compound	symmetry	case	experiment	functional	remark	result
antifluorite K$_2$Se	-	+1.5% isotropic strain within the (001) plane	-	GGA-PBEsol	-	energy relative to the unstrained cell 1.659 meV/atom; mean in-plane stress, positive in tension 0.498 GPa
TiTaTe$_4$	P-3m1	-4.5% uniaxial strain parallel to [11-20]	-	PBE+D3(BJ)	-	lattice constant a 3.652 Å; lattice constant c 13.18 Å; density 8.307 g/cm³; mean distance to the nearest neighbour 2.749 Å; shortest distance from Te to its first shell of neighbours 2.723 Å; longest distance from Te to its first shell of neighbours 2.793 Å
In5AlN6	R3	-2.4% biaxial strain in the (0001) plane	-	GGA-PBE	-	energy relative to the unstrained cell 15.11 meV/atom; mean in-plane stress, positive in tension -6.780 GPa
La$_2$YAlO$_6$	P3m1	-	-	GGA-PBE	without LO-TO splitting	highest zone-center phonon 714 cm⁻¹
rhombohedral InAuN₂	R-3m	-	-	PET-MAD-S 1.6 (machine-learned potential)	-	formation energy 0.97 eV per atom
CdSnO$_2$	P2$_1$/m	pressure: 3 GPa	-	PBE+D3(BJ)	-	volume 16.4 Å³ per atom
HgIn	P-6m2	-	-	DFT-LDA	doubtful	mean Fermi velocity 12.82 10⁵ m/s
YSc$_2$InN$_4$	R-3m	+2% isotropic strain within the (10-10) plane	-	GGA-PBEsol	-	volume 12.7 Å³ per atom
orthorhombic PtSi	-	+3% uniaxial strain parallel to [001]	-	revPBE	-	density of states within about 0.2 eV of the Fermi level 0.280 states/eV per atom; energy relative to the unstrained cell 7.413 meV/atom; uniaxial stress, positive in tension 4.636 GPa
Ti$_2$TaCo$_6$Al$_3$	Pmm2	+1.5% isotropic strain within the (001) plane	-	EAM (force field)	-	energy relative to the unstrained cell 2.252 meV/atom; mean in-plane stress, positive in tension 1.669 GPa
aurivilliusite (Hg$_2$OI)	-	+1.6% uniaxial strain parallel to [100]	unstrained Hg2OI (C2/c): volume 25.21 Å³/atom (diffraction)	DFT-LDA	-	volume 24.2 Å³ per atom
ZnO	F-43m	-1% biaxial strain in the (111) plane	unstrained ZnO (zinc blende, F-43m): band gap 3.27 eV	GW (G0W0 from PBE)	-	computed smallest direct gap 1.702 eV
VAl	P-6m2	-	-	revPBE	-	volume 14.8 Å³ per atom
GaS	-	two-dimensional structure	-	DFT-LDA	-	lowest optical phonon at the zone centre (negative if imaginary) 68.64 cm⁻¹
Fe3Ni20B6	Fm-3m	-	a = 10.501 Å (Cr23C6 type (tau), metastable)	GGA-PBE	-	lattice constant a 10.45 Å
Sc2InN3	C2/c	-	-	GGA-PBEsol	-	formation energy -1.29 eV per atom
WHfS$_4$	P-3m1	-	-	GGA-PBE	-	density of states within about 0.4 eV of the Fermi level 0.120 states/eV per atom
Al$_2$SnO$_5$	Pnma	-	-	GGA-PBEsol	-	hole mass (harmonic mean over directions) 4.000 m_e
YSc$_2$GaN$_4$	P4/mmm	-	-	MACE-MPA-0 (machine-learned potential)	-	bulk modulus 179 GPa
BiVO$_4$	P-4m2	using the BiTaO$_4$ cell parameters	-	GGA-PBE	-	magnetic moment 0.02 μB per atom
TiSiO4	C2	+1.5% biaxial strain in the (100) plane, other dimensions held	-	rigid-ion Morse (force field)	-	energy relative to the unstrained cell 1.323 meV/atom; mean in-plane stress, positive in tension 0.923 GPa
Ag$_5$As	R32	-	-	GGA-PBEsol	-	formation energy 0.06 eV per atom
MoCl$_3$	-	two-dimensional structure, biaxially strained in plane by +2.4%	-	GGA-PBEsol	-	ionization energy 5.28 eV
3R-AgInO$_2$	-	-	-	GGA-PBEsol	-	elastic constant C33 317.0 GPa; elastic constant C44 11.53 GPa; Poisson's ratio (Hill average) 0.382